Calculated properties

WMoRuNi [Pmm2], titanium dopant on a molybdenum site, 1 in 8
functional: r²SCAN
electronic density of states near the Fermi level (within about 0.4 eV): 0.905 states/eV per atom

MgO8Cl2 [P21/c], S substituting for Cl, 1 in 8
functional: LDA
net magnetic moment of the simulation cell (spin only): 1 μB
maximum local spin moment: 0.507 μB

Pd2GeO6 [C2/m], sheet, 2 layers
functional: r2SCAN+D3(BJ)
electron effective mass: 1.15 m_e

tetragonal WO₃ [P4/nmm]
functional: PET-OMAD-S (machine-learned potential)
C44: 57.98 GPa
isotropic Poisson ratio (VRH): 0.268
longitudinal wave speed cL in a polycrystal: 6.577 km/s
vt (polycrystal): 3.700 km/s
elastic Debye temperature θD: 509.6 K
measured: WO3 (phase not stated): Debye temperature 380 K (1 to 55 K, calorimetric, heat capacity)

CaSnP₂O₈ [C2/m]
functional: r2SCAN+rVV10
mean atomic volume: 12.3 Å^3/atom

(11-20)-oriented Ga₃AlP₂Sb₂ surface [R3m], 6.1 Å film
functional: PBEsol
E_vac − EF: 4.99 eV

IrNi₅ [P-62m], neutral nickel vacancy defect (next to 3 Ir and 9 Ni), 36-atom cell, Ir-rich
functional: r²SCAN
energy of formation: 1.48 eV

NbMo₃S₂Se₆ [Cm], neutral sulfur on the selenium site (site 2 of 6), 24-atom cell
functional: r2SCAN+D3(BJ)
electronic density of states near the Fermi level (within about 0.4 eV): 0.293 states/eV per atom

NiAl₂, (100) slab, about 8 Å thick ({100} on the underlying tetragonal axes)
functional: LDA
electronic density of states near the Fermi level (within about 0.2 eV): 0.323 states/eV per atom

CuHg2GaS4 [I-4], In substituting for Hg (site 1 of 2), 1 in 8
functional: PET-MAD-S 1.6 (machine-learned potential)
substitutional energy: -0.79 eV

(100)-oriented NbNi₂Al₅ surface [I4/mmm], 5.9 Å film
functional: r2SCAN+rVV10
remark: doubtful: it includes the strain energy of another functional's geometry
γ_surf: 2.09 J m⁻²

(110)-oriented In₈Sn₃ surface [C2/m], 4.3 Å film
functional: WC
remark: doubtful: it includes the strain energy of another functional's geometry
γ_surf: 0.55 J m⁻²

SnGe₅Si₂ [I-4], aluminum dopant on a tin site, 1 in 5
functional: GFN1-xTB (tight binding)
calculated HOMO-LUMO gap: 0.000 eV

orthorhombic LaGaO₃, titanium dopant on a lanthanum site, 1 in 8
functional: r²SCAN
calculated width of the largest electronic gap close to EF: 2.398 eV
calculated HOMO-LUMO gap: 0.942 eV
measured: undoped LaGaO3 (orthorhombic perovskite, Pnma): band gap 4.4 eV

La2PtCuGe4 [C2]
functional: r²SCAN
electronic density of states near the Fermi level (within about 0.4 eV): 0.329 states/eV per atom

MgScPt4Si2 [Amm2], neutral Pt-on-Si antisite (6-fold site), 24-atom cell, from the pure elements
functional: r²SCAN
energy of formation: 2.05 eV

Y₃LuSi₄ [Cm]
functional: BLYP
remark: doubtful: it includes the strain energy of another functional's geometry
YSi–LuSi mixing energy (Cmcm endmembers as reference): 4.716 meV/atom

TiPd5Sb [P4/mmm], neutral Pd vacancy (10-fold site), 28-atom cell
functional: PBEsol
electronic density of states near the Fermi level (within about 0.4 eV): 0.598 states/eV per atom

NbMoAlC [P6₃mc], chromium dopant on a molybdenum site, 1 in 8
functional: r2SCAN+rVV10
electronic density of states near the Fermi level (within about 0.4 eV): 0.448 states/eV per atom

Ti₃TaGe₂Si₆ [C222], neutral titanium vacancy defect (next to 4 Ge and 6 Si), 48-atom cell, from the pure elements
functional: PBEsol
energy of formation: 3.62 eV

(110)-oriented Rh₃CoGa₄ surface [P4/mmm], 4.2 Å film
functional: r²SCAN
magnetic moment per atom: 0.19 μB per atom

Mn2AlB2 MAB phase [Cmmm]
functional: MS-B86bl
electronic density of states near the Fermi level (within about 0.4 eV): 0.431 states/eV per atom
near-EF spin polarization: -1.06 %
maximum local spin moment: 0.210 μB
measured: ordered moment 0.71 μB (for Mn, 1.6 K, neutron powder diffraction)

NaC [Immm], (010) surface, 8.1 Å film
functional: r2SCAN+D3(BJ)
calculated band gap: 3.49 eV

Co₅Ga₃ [Cmmm], indium dopant on a gallium site (8-fold site), 1 in 12
functional: MACE-MPA-0 (machine-learned potential)
substitutional energy: 1.28 eV